Calculated properties

| crystal | space group | method | remark | formation energy per atom [eV per atom] | lab value |
|---|---|---|---|---|---|
| NbPt2Al5 | I4/mmm | revTPSS | doubtful: it includes the strain energy of another functional's geometry | -0.6 | - |
| CaCuZnGe2 | I-4m2 | optB88-vdW | - | -0.4 | - |
| FeCo6Ni2 | Immm | GAM | doubtful: it includes the strain energy of another functional's geometry | 0.0 | - |
| Na4ZnP2 | R-3m, rhombohedral | PBEsol | - | -0.4 | - |
| Ca4MgTe5 | R-3m | HSE06 | - | -1.7 | - |
| TiNbPb2As2 | P4mm, tetragonal | RPA@r2SCAN | - | 0.0 | - |
| SrSb2Co2O7 | C2, monoclinic | PBE+U | - | -1.8 | - |
| YSn2 | I4_1/amd, tetragonal | r²SCAN | - | -0.4 | YSn2 (Cmcm): formation enthalpy = -194.5 kJ/mol (direct isoperibol calorimetry) |
| SrAu3Pb | P4/nmm, tetragonal | PBEsol+D3(BJ) | doubtful: it includes the strain energy of another functional's geometry | -0.3 | - |
| Na2BePbP2 | P3m1, trigonal | r²SCAN | - | -0.4 | - |
| GaBiS2 | R-3m, rhombohedral | PBEsol | - | -0.4 | - |
| Nb2Pt2Se5Te3 | P3m1, trigonal | rVV10 | - | -0.4 | - |
| Zr5WZn2 | I4/mmm, tetragonal | MS-B86bl | - | -0.1 | - |
| Ga4Al3Sb3As4 | Imm2 | revTPSS | doubtful: it includes the strain energy of another functional's geometry | -0.2 | - |
| Au4AgGa | Cmmm, orthorhombic | MACE-MPA-0 (machine-learned potential) | - | -0.1 | - |
| U2Cu2In | P4/mbm | HSE06 | not the ground state; doubtful: it includes the strain energy of another functional's geometry | 0.0 | - |